Computed values

NaLiBa$_2$As$_2$ (space group #189), (10$\bar{1}$0) biaxial strain, ε = -3%
functional: HSE06@PBE
calculated energy gap: 1.29 eV

V2O5 (space group P-1)
functional: r2SCAN+D3(BJ)-ATM
calculated energy gap: 2.22 eV
experimental value: V2O5 (Pmmn): band gap = 2.2 eV (indirect)

ScInN$_2$ (space group #6)
functional: LDA
calculated energy gap: 1.38 eV

In$_2$AlAsSb$_2$ (space group #44), (001) biaxial strain, ε = -1.5%
functional: PBEsol
calculated energy gap: 0.00 eV

AuP$_2$SbSe$_6$ (space group #5)
functional: PBEsol+D3
calculated energy gap: 1.01 eV

Cu5NiSn2 (space group Amm2), -3% biaxial strain in the (010) plane, other dimensions held
functional: MS2
calculated energy gap: 0.00 eV

TiSiN2O (space group P21)
functional: LDA+U
calculated energy gap: 2.79 eV

tetradymite-type Sb2SeTe2 (space group R-3m), +1.6% biaxial strain in the (0001) plane
functional: HSE06
calculated energy gap: 0.00 eV
experimental value: unstrained Sb2SeTe2 (R-3m): band gap = 0.34 eV (296 K, optical transmission)

Ga$_3$In$_2$P$_5$ (space group #160)
functional: HSE03
calculated energy gap: 1.32 eV
experimental value: Ga0.6In0.4P (alloy, F-43m): band gap = 1.85 eV (approximate; 30-35 nm film made by In ion implantation of GaP(111) and annealing)

GeBi$_3$SbTe$_7$ (space group #156)
functional: GLLB-SC
calculated energy gap: 0.91 eV

CuPt-ordered GaAlAs2 (space group R3m)
functional: PBE0
calculated energy gap: 2.43 eV

molybdenum diselenide (space group #160), in the unit cell of MoS$_2$
functional: GW (G₀W₀@PBEsol)
calculated energy gap: 0.89 eV
experimental value: MoSe2 (3-layer polytype, R3m): optical gap = 1.51 eV (nanostructure, 2 layers, photoluminescence)

In$_2$Ga$_2$N$_3$As (space group #6), uniaxial ε_[100] = +1.5%, ε$_⊥$ = 0
functional: PBE
calculated energy gap: 0.00 eV

zircon-type scandium orthophosphate (space group #141)
functional: HSE06
calculated energy gap: 6.79 eV
experimental value: optical gap = 7.5 eV (powder, exciton peak in VUV luminescence excitation spectrum)

In2Al4N3Sb3 (space group P3m1), at 2 GPa
functional: rVV10+SOC
calculated energy gap: 0.00 eV

Rb$_{12}$IClBr$_{10}$ (space group #12), pressurized to 3 GPa
functional: HSE06@PBE
calculated energy gap: 5.23 eV